DFT results

When orthorhombic Ba2TiOS3 (Immm, No. 71) is calculated with DFT (PBEsol), the CBM effective mass is 0.88 mₑ. When monoclinic Sn4H8N2S2 (C2/c, No. 15) (-1% biaxial strain in the (001) plane) is calculated with r2SCAN+rVV10, the CBM effective mass is 0.67 mₑ. We ran DFT (LDA) on cubic SiN2 (Pa-3, No. 205) (-1.2% uniaxial strain along [001]) (remark: doubtful) and found that its CBM effective mass is 0.52 mₑ. We ran SCAN+rVV10 on trigonal BiGaWO6 (P312, No. 149) and found that its CBM effective mass is 0.71 mₑ. When monoclinic AuInGeSe2S2 (C2, No. 5) (-1.6% uniaxial strain along [100]) is calculated with mTASK, the CBM effective mass is 0.22 mₑ. When C9H11ClN2O (P-1) (at 2 GPa) is calculated with optB88-vdW (remark: doubtful), the CBM effective mass is 5.06 mₑ. When 9R-zinc(II) sulfide is calculated with MS2, the CBM effective mass is 0.19 mₑ. Experimentally, ZnS (F-43m) has an electron mass of 0.2 m_e (infrared cyclotron resonance in pulsed fields). We ran HSE06+D3 on monoclinic GeIBr2 (C2/m, No. 12) (at 1 GPa) and found that its CBM effective mass is 0.96 mₑ. When rhombohedral HgPtF6 (R-3, No. 148) is calculated with DFT (PBEsol), the CBM effective mass is 2.41 mₑ. When CdSiP2 (I-42d) is calculated with OFR2, the CBM effective mass is 0.35 mₑ. When Be2Zn3S5 (R3m) (on the lattice of Be2Zn3Se5) is calculated with r2SCAN+D4, the CBM effective mass is 0.24 mₑ. We ran DFT (PBEsol) on orthorhombic AlGaS3 (Pmm2, No. 25) and found that its CBM effective mass is 0.28 mₑ. We ran optB88-vdW on 1T-platinum(IV) sulfide (+6.75% shear strain between [11-20] and [0001]) and found that its CBM effective mass is 0.27 mₑ. When Rb3K2AgSb2 (R-3m) is calculated with DFT (PBEsol), the CBM effective mass is 0.17 mₑ. We ran rVV10 on GeH3BCl5PSn (P21/m) (at 1 GPa) and found that its CBM effective mass is 0.99 mₑ. We ran r2SCAN+D3(BJ) on triclinic C27H22N2O (P-1, No. 2) (at 2 GPa) (remark: doubtful: the cell isn't fully relaxed) and found that its CBM effective mass is 2.03 mₑ.